Formula	Space group	Case	Method	Remark	Result	measured
Nb5Ir7	Pmm2	neutral Ir vacancy (site 3 of 5), 24-atom cell, Ir-rich	DFT-HSE06	doubtful: it includes the strain energy of another functional's geometry	energy of formation 2.86 eV	-
RhPd8	I4/mmm	(110) surface, 5.8 Å film	r2SCAN+SOC	-	workfunction 5.06 eV	-
ordered Mg0.5Cd0.25Zn0.25S	Cm, #8	(010) face, 4.0 Å slab	DFT (LDA)	-	electron affinity (EA) 3.64 eV	-
TiVCrMn	P4mm, #99	-	SG4	-	density of states within about 0.2 eV of the Fermi energy 0.991 states/eV per atom; mean carrier speed at the Fermi energy 3.852 10⁵ m/s	-
W3MoRu12	Pmm2	neutral Ru-on-W antisite (site 1 of 3), 32-atom cell	DFT-r2SCAN	-	density of states within about 0.4 eV of the Fermi energy 0.889 states/eV per atom	-
Cs2LiBi	Cmcm, #63	substitutional As impurity at the Bi site, 1 in every 8 substituted	GW (G0W0 from r2SCAN)	-	computed largest energy gap near the Fermi level 1.215 eV; computed energy gap between occupied and unoccupied states 1.215 eV	-
HfNi4Au	F-43m, #216	neutral Au antisite on the Ni site, 24-atom host supercell	DFT-HSE06	-	density of states within about 0.4 eV of the Fermi energy 0.420 states/eV per atom	-
HfCrRuAl	F-43m, #216	neutral Ru vacancy, 32 atoms per supercell, pure elements as reference	TM	-	energy of formation 3.48 eV	-
Sc5PtIn4	P4/mmm, #123	(110) face, 9.2 Å slab	DFT-r2SCAN	-	average nearest-neighbor distance 2.987 Å; extent of the slab's atomic coordinates along the surface normal 7.060 Å; minimum distance between any two atoms 2.628 Å	-
InSb5Te9	P3m1, #156	neutral Te vacancy (site 4 of 9), 45 atoms per supercell, pure elements as reference	DFT (LDA)	doubtful: it includes the strain energy of another functional's geometry	energy of formation 1.58 eV	-
Sr2ZnPAs	P21/m, #11	(100) face, 14.1 Å slab	DFT-PBEsol	-	electron affinity (EA) 2.63 eV	-
AgNCO	Cmcm, #63	substitutional Fe impurity at the Ag site, 1 in every 8 substituted	DFT-HSE06	-	computed largest energy gap near the Fermi level 1.264 eV; computed energy gap between occupied and unoccupied states 1.264 eV; total magnetic moment per cell 3 μ_B; largest atomic spin magnetic moment 2.877 μ_B	undoped AgNCO (Cmcm): optical gap 4.0 eV (optical)
Ta2NbCN2	P3m1, #156	(11-20) face, 7.4 Å slab	DFT-HSE06	doubtful: it includes the strain energy of another functional's geometry	surface formation energy 3.12 J/m2	-
Ti4NbGa3	I4/mcm, #140	(101) face, 11.2 Å slab	DFT-r2SCAN	-	magnetic moment 0.43 μ_B/atom	-
ReFe	Pmma	-	PBEsol+DMFT	-	maximum PM-phase persistent d-shell moment 0.291 μ_B; largest instantaneous d-shell magnetic moment 1.793 μ_B; quasiparticle mass enhancement 1.329	-
Sc5Pd4Au	P4/mmm, #123	(110) face, 9.2 Å slab	HSE12	doubtful: it includes the strain energy of another functional's geometry	surface formation energy 1.22 J/m2	-
3R β-CuCNS	-	substitutional In impurity at the Cu site, 1 in every 8 substituted	SCAN+rVV10	doubtful: it includes the strain energy of another functional's geometry	energy of substitution 0.80 eV	-
ordered Cu2CdSiTe2.5S1.5	P1, #1	-	DFT-r2SCAN	doubtful	m_h* (harmonic average over directions) 0.370 m_0	-
B2 IrAl	Pm-3m, #221	substitutional Zr impurity at the Ir site, 1 in every 16 substituted	rev-vdW-DF2	doubtful: it includes the strain energy of another functional's geometry	energy of substitution 2.79 eV	-
V4Mo3	R-3m, #166	substitutional Ti impurity at the vanadium site (site 1 of 2), 1 in every 16 substituted	SevenNet-0 (machine-learned potential)	-	energy of substitution -0.04 eV	-
Cs2PbSbH	P21/m, #11	(010) face, 11.6 Å slab	DFT-r2SCAN	-	electron affinity (EA) 2.62 eV	-
GaAl2BAs4	R3m	Sn substituting for Ga, 1 in 4	r2SCAN+D3(BJ)	doubtful: it includes the strain energy of another functional's geometry	energy of substitution 1.84 eV	-
GaAl5P4As2	Cm, #8	-	DFT-r2SCAN	-	unit-cell edge length a 14.52 Å; lattice constant b 3.908 Å; c-axis lattice parameter 9.327 Å	-
Sc12TiAl3	P4/mmm	neutral Ti-on-Al antisite (site 2 of 2), 32-atom cell, from the pure elements	PET-OMat-S (machine-learned potential)	-	energy of formation 1.70 eV	-
GaAl2N2P	P1, #1	neutral P vacancy (next to 3 Al and 1 Ga), 24-atom host supercell	BLYP	-	computed energy gap between occupied and unoccupied states 0.000 eV	-
Ta3Te4	P63/m, #176	-	PET-OMat-S (machine-learned potential)	-	volume per atom 26.4 Å^3/atom	-
In6AlP3As4	Cm, #8	neutral Al antisite on the As site (site 3 of 4), 42 atoms per supercell, pure elements as reference	DFT-HSE06	doubtful: it includes the strain energy of another functional's geometry	energy of formation 0.77 eV	-
hcp Rh	-	neutral Rh interstitial, 36-atom host supercell	DFT-PBEsol	-	maximum atomic displacement in the host lattice 1.077 Å	-
KFeTi2O6	C2/c, #15	substitutional F impurity at the O site (site 3 of 3), 1 in every 24 substituted	HISS	not the ground state; doubtful	computed largest energy gap near the Fermi level 2.346 eV	-
Zr4Au3In	P4/mmm, #123	neutral Zr antisite on the In site, 32 atoms per supercell, pure elements as reference	DFT-PBEsol	-	energy of formation 0.85 eV	-
TlHF2	I4/mcm, #140	(100) face, 11.7 Å slab	DFT-r2SCAN	-	valence band maximum below the vacuum level 7.11 eV	-
Ga3P2As	P3m1	neutral Ga interstitial, 48-atom cell	MS0	-	computed largest energy gap near the Fermi level 1.068 eV; computed energy gap between occupied and unoccupied states 0.000 eV	-